Computed values

Calculations on HfGeO4 (hafnium germanate) (Pnc2, #30) with MACE-MPA-0 (machine-learned potential) (remark: doubtful: it relaxed to a cell whose proportions differ from the given one's by over 8%) yield a lowest optical phonon at the zone centre (negative if imaginary) of 115.7 cm⁻¹.

Calculations on ZnSe (zinc selenide) ((001)-plane biaxial strain: +1%, cell clamped out of plane) with PBEsol0 yield a calculated band gap of 2.41 eV. Experimentally, unstrained ZnSe (F-43m) has a band gap of 2.7 eV (bulk).

With LDA, we obtain for Hf2ZrS6 (P-3m1, #164) (+4.5% shear, axes [11-20] and [1-100]) a mean electron effective mass of 0.47 m_e.

Calculations on Ti3Ta2Nb3C4 (P3m1) (+3.6% biaxial strain in the (0001) plane, other dimensions held) with PET-OMAD-S (machine-learned potential) yield an energy relative to the unstrained cell of 45.33 meV/atom and a mean in-plane stress, positive in tension of 14.12 GPa.

Calculations on FeNiGe (P63/mmc) (+2.4% biaxial strain in the (11-20) plane) with TPSS yield a net magnetic moment of 0.80 μB/atom.

Calculations on ScInSe2Te (R3m) with PBE+D3(BJ) (remark: doubtful: the gap is so narrow that the bands may be inverted) yield a hole mass (harmonic mean over directions) of 0.404 m_e.

With PET-MAD-S 1.6 (machine-learned potential), we obtain for HfTiSi2 (P21/m) a formation energy of -0.81 eV/atom.

With MACE-MPA-0 (machine-learned potential), we obtain for Ti2TaWN4 (P3m1) (+1.5% biaxial strain in the (0001) plane) a volume of 10.3 Å³/atom.

With revPBE+D3(BJ), we obtain for ordered InP0.5Sb0.5 (R3m, #160) a density of states within about 0.2 eV of the Fermi level of 0.041 states/eV per atom, a shear modulus (Hill average) of 22.76 GPa, a Young's modulus (Hill average) of 59.52 GPa, an elastic constant C11 of 85.65 GPa, an elastic constant C12 of 36.06 GPa and an elastic constant C13 of 30.76 GPa.

With SevenNet-0 (machine-learned potential), we obtain for ordered In0.5Ga0.5S0.5Te0.5 (Fmmm, #69) a volume of 28.2 Å³/atom.

With r2SCAN, we obtain for a sheet of SiSe2 a calculated smallest direct gap of 1.446 eV.

Calculations on CsGeI2Br (Pmmm, #47) ([100] axis strained uniaxially by +1%) with PBE yield a hole mass (harmonic mean over directions) of 0.366 m_e, an energy relative to the unstrained cell of 0.278 meV/atom and a uniaxial stress, positive in tension of 0.245 GPa.

With PBE, we obtain for Cs2AuF4 (I4/mmm) a volume of 23.4 Å³/atom.

Calculations on InGaPSb (Pmm2) (-1.2% biaxial strain in the (100) plane) with vdW-DF-cx yield an energy relative to the unstrained cell of 2.892 meV/atom and a mean in-plane stress, positive in tension of -1.421 GPa.

With PBE+U, we obtain for Eu2Co14Al3 (R-3m, #166) a net magnetic moment of 0.20 μB/atom.

Calculations on Ga4PAs3 (Fmm2) with PBEsol yield a volume of 22.0 Å³/atom.

Calculations on TlGaNP (R3m, #160) (at 3 gigapascals) with r2SCAN+D3(BJ) yield a density of states at the Fermi level of 0.342 states/eV per atom.

Calculations on wurtzite cadmium sulphide (P6_3mc, #186) with GW (G0W0 from PBE) yield a calculated smallest direct gap of 1.888 eV. Measurements on CdS (P63mc) find a band gap of 2.4 eV (bulk).

Calculations on Fe2PtNi5 (Pmm2, #25) ([001] axis strained uniaxially by +2%) with EAM (force field) yield a volume of 11.3 Å³/atom.

With SCAN, we obtain for B2 FeCo (Pm-3m) a density of states within about 0.2 eV of the Fermi level of 0.377 states/eV per atom, a mean Fermi velocity of 6.300 10⁵ m/s, a spin polarisation near the Fermi level of -28.74 % and a largest spin moment on one atom of 2.982 μB. When FeCo (Pm-3m) is measured, the ordered moment is 2.9 μB (for Fe, ordered alloy, neutron diffraction and magnetometer).

With HSE06@PBE, we obtain for PAsO4 (Pnma) (-2% biaxial strain in the (100) plane) a calculated smallest direct gap of 6.540 eV.

Calculations on Ca3Co3Cu5Sn4 (Cc, #9) with PBE yield a volume of 18.2 Å³/atom.

Calculations on RbAlPBr (Cc) with r2SCAN yield a calculated band gap of 2.53 eV.

Calculations on VSnO4 (Cmmm, #65) with LAK yield a net magnetic moment of 0.17 μB/atom.

With PBE, we obtain for ordered InGa0.5Al0.5O3 (R3, #146) ([1-100] axis strained uniaxially by -1.2%) a lattice constant a of 5.224 Å, a lattice constant c of 13.84 Å, a density of 6.381 g/cm³, a mean distance to the nearest neighbour of 1.970 Å, a shortest distance from Al to its first shell of neighbours of 1.896 Å and a longest distance from Al to its first shell of neighbours of 2.030 Å.

With PBEsol, we obtain for Pt5InSi (P4/mmm, #123) a volume of 15.7 Å³/atom.

Calculations on rock-salt zirconium nitride with PBE (remark: without LO-TO splitting) yield a highest zone-center phonon frequency of 477 cm-1.

With LDA, we obtain for orthorhombic tridymite (silica) (C222_1, #20) ([100] axis strained uniaxially by -1.2%) a volume of 13.0 Å³/atom. Experimentally, unstrained SiO2 (C2221) has a volume of 15.08 Å³/atom (diffraction).

With PBE, we obtain for AuIn (Cmmm) a density of 11.94 g/cm³, a mean distance to the nearest neighbour of 2.868 Å, a lattice constant a of 4.730 Å, a lattice constant b of 5.651 Å, a lattice constant c of 3.245 Å and a shortest distance from Au to another atom of 2.868 Å.

With SevenNet-l3i5 (machine-learned potential), we obtain for La2Hf2O7 (lanthanum hafnate) (Cmc2_1, #36) a shear modulus (Hill average) of 55.91 GPa, a Young's modulus (Hill average) of 143.9 GPa, a Poisson's ratio (Hill average) of 0.287, a longitudinal speed of sound in a polycrystal of 4.959 km/s, a transverse speed of sound in a polycrystal of 2.710 km/s and an elastic Debye temperature of 366.4 K.

Calculations on TaWS4 (P-6m2, #187) with r2SCAN+D3(BJ) yield a lattice constant a of 3.245 Å, a lattice constant c of 12.29 Å, a density of 7.303 g/cm³, a mean distance to the nearest neighbour of 2.435 Å, a shortest distance from S to its first shell of neighbours of 2.421 Å and a longest distance from S to its first shell of neighbours of 2.448 Å.

Calculations on ordered Ba0.5Sr0.5TiO3 (P4/mmm, #123) with PBE yield a lattice constant a of 5.640 Å, a lattice constant c of 3.983 Å, a density of 5.461 g/cm³, a mean distance to the nearest neighbour of 2.156 Å, a shortest distance from Ti to its first shell of neighbours of 1.991 Å and a longest distance from Ti to its first shell of neighbours of 1.994 Å.